DFT results

compound, space group, case, theory, remark, result, measured
WMoO6, P21/m, "N substituting for O (site 6 of 6), 8.33% N", r²SCAN, -, total magnetic moment per cell 1 μB; largest local spin magnetic moment μ_spin 0.616 μB, -
MgScGe2, Amm2, -, GGA-PBEsol, -, V/N 18.9 Å³/atom, -
NbWS4, -, sheet, GGA-PBE, -, a-axis length 3.276 Å; length of lattice vector b 5.685 Å; avg. NN distance r_NN 2.432 Å; thickness d from the bottommost to the topmost atom 3.143 Å; Nb–neighbour distance averaged over the 6 closest atoms 2.469 Å, -
NbW3(010) surface, Cmmm, 6.7 Å film, revPBE, doubtful: it includes the strain energy of another functional's geometry, surface energy 2.93 J/m^2, -
TiN(110) surface, -, 8.9 Å film, GGA-PBE, doubtful: it includes the strain energy of another functional's geometry, surface energy 2.60 J/m^2, -
PtBi2, I4/mmm, -, DFT-LDA, -, electronic DOS in a window of about ±0.2 eV centered on the Fermi energy 0.449 states/eV per atom; ⟨v_F⟩ 7.468 10⁵ m/s, -
HfTaSi2, R-3m, "neutral Si interstitial, 28-atom cell", DFT-LDA, -, electronic DOS in a window of about ±0.4 eV centered on the Fermi energy 0.493 states/eV per atom, -
TiNbB4, Immm, -, GGA-PBEsol, -, V/N 8.7 Å³/atom, -
IrPtSi2(001) surface, P21/m, 12.2 Å film, GGA-PBE, -, electronic DOS in a window of about ±0.2 eV centered on the Fermi energy 0.305 states/eV per atom, -
half-Heusler MgCuSb, -, "Cd at the Cu position, 1 in 8", GGA-PBEsol, -, electronic DOS in a window of about ±0.4 eV centered on the Fermi energy 0.165 states/eV per atom, -
LaIn3, R-3m, -, BLYP, -, electronic DOS in a window of about ±0.4 eV centered on the Fermi energy 0.518 states/eV per atom, -
CsMnSb, P4/nmm, "Sn at the Sb position, 1 in 8", GGA-PBE, doubtful, total magnetic moment per cell 0.004 μB; largest local spin magnetic moment μ_spin 4.413 μB, -
ordered Sn0.5Ge0.25Si0.25, R3m, "neutral Ge on the Sn site (next to 1 Ge and 3 Sn), 28-atom cell", GGA-PBE, -, mean radial shift ⟨Δr⟩ of the defect's first neighbours (negative if inward) -0.132 Å; maximum host-atom displacement 0.140 Å, -
Rb2CO3(10-11) surface, P63/mcm, 4.1 Å film, r²SCAN, -, valence band maximum below the vacuum level 3.71 eV, -
Au2AgSn, Cmcm, "(001) surface, 9.8 Å film", GGA-PBEsol, -, work function φ 4.67 eV, -
GaAlO3, R3c, "Pb substituting for Ga, 1 in 8", WC, -, total magnetic moment per cell 0.926 μB; largest local spin magnetic moment μ_spin 0.237 μB, -
AgAlSSe, Cc, "(010) surface, 8.3 Å film", PET-OMAD-S+D3(BJ) (machine-learned potential), -, surface energy 0.70 J/m^2, -
Mg2Sn3O8, P63mc, "Li at the Mg position (6-fold site), 1 in 4", r²SCAN, -, total magnetic moment per cell 0.997 μB; largest local spin magnetic moment μ_spin 0.104 μB, -
Na3GdBr6, R3, "neutral Na vacancy defect (site 2 of 3), 30-atom cell", GGA-PBE, -, mean radial shift ⟨Δr⟩ of the defect's first neighbours (negative if inward) 0.072 Å; maximum host-atom displacement 0.179 Å, -
TiSiC2, P3m1, "N at the C position (site 4 of 6), 1 in 18", HSEsol, -, total magnetic moment per cell 1 μB; largest local spin magnetic moment μ_spin 0.119 μB, -
Al6Te2SSe3, -, "As substituting for Se (site 2 of 2) in a sheet, 1 in 9", SevenNet-l3i5 (machine-learned potential), -, substitution energy E_sub 1.24 eV, -
Nb3CN2, P-6m2, "neutral C vacancy, 24-atom cell, from the pure elements", r²SCAN, -, formation enthalpy 2.06 eV, -
ordered LiTa0.5Nb0.5O3, R3, "Ni at the Li position (site 1 of 2), 1 in 8", GGA-PBE, -, calculated energy of the lowest unoccupied state relative to the highest occupied state 0.000 eV, -
ordered In0.5Ga0.5Se, P-3m1, "atomically thin sheet, 3 layers", PET-OMat-S+D3(BJ) (machine-learned potential), -, energy of cleavage 0.31 J/m^2, -
Sc3In2N5, C2/m, "(100) surface, 9.2 Å film", GGA-PBEsol, -, surface energy 2.45 J/m^2, -
zinc-blende CdS, F-43m, -, r²SCAN, -, V/N 25.5 Å³/atom, volume = 24.81 Å³/atom (diffraction)
AlInO3, R3c, -, r²SCAN, -, calculated electronic band gap 2.89 eV, -
Fe2Co(100) surface, Fmmm, 4.2 Å film, GGA-PBEsol, -, surface energy 2.97 J/m^2, -
chalcopyrite BeSiN2(110) surface, -, 10.1 Å film, rSCAN, doubtful: it includes the strain energy of another functional's geometry, surface energy 2.66 J/m^2, -
Mg2Ti3O8, P63mc, "neutral Mg vacancy defect (4-fold site), 26-atom cell", GGA-PBE, -, total magnetic moment per cell 2 μB; largest local spin magnetic moment μ_spin 0.523 μB, -
ordered Ge0.1Si0.9, R3m, "neutral Si vacancy defect (site 6 of 9), 40-atom cell, Ge-rich", GGA-PBEsol, doubtful, formation enthalpy 3.11 eV, -
SrPb3, Pm-3m, -, r2SCAN+rVV10, -, calculated electronic band gap 0.00 eV, "band gap = 0 eV (a metal, no gap)"